DFT results

crystal; space group; case; theory; remark; result; measured
Ga2AsSb; R3m, no. 160; lattice fixed to that of In2AsSb; revPBE+D3(BJ); -; computed energy gap 0.00 eV; unstrained GaAs0.5Sb0.5 (alloy, F-43m): band gap = 0.81 eV
LuIn3; Pm-3m; -; r²SCAN; doubtful; ⟨v_F⟩ 7.552 10⁵ m/s; -
hcp silver; -; -; r²SCAN; -; mean atomic volume 17.3 Å³ per atom; volume = 17.81 Å³/atom (diffraction)
La2AgZn; P4/mmm, no. 123; -; PET-OMat-S (machine-learned potential); -; "elastic stiffness c44 25.78 GPa; Poisson's ratio (Hill) 0.297; polycrystalline longitudinal sound velocity 3.276 km/s; transverse elastic wave velocity in the polycrystal 1.760 km/s; θ_D from the mean sound velocity 194.2 K"; -
zirconium titanate; I-4m2, no. 119; (001) in-plane biaxial strain of -1%; GW (G0W0@PBEsol); -; computed energy gap 4.17 eV; unstrained ZrTiO4 (alloy, Pbcn): band gap = 3.65 eV (diffuse reflectance at room temperature)
BiSbTe3; R3m, no. 160; -; rev-vdW-DF2; -; "G_Hill 21.53 GPa; Young's modulus (Voigt–Reuss–Hill average) 53.48 GPa; elastic stiffness c11 71.94 GPa; elastic stiffness c12 17.83 GPa; elastic stiffness c13 24.00 GPa; elastic stiffness c33 42.26 GPa"; -
W3MoSe8; P-6m2, no. 187; -; MACE-MPA-0 (machine-learned potential); doubtful: it includes the strain energy of another functional's geometry; enthalpy of formation -0.56 eV per atom; -
CuCo2Ni; P3m1, no. 156; lattice fixed to that of IrCo2Ni; GGA-PBEsol; -; "mean nearest-neighbour distance 2.470 Å; avg. NN distance at the Cu site (12 neighbors) 2.576 Å"; -